{"formula": "LuTaO4", "sg": "P2/c, #13", "xc": "GGA-PBE", "atomic volume [A^3/atom]": 12.8, "measured": "volume 11.92 Å³/atom (diffraction)"}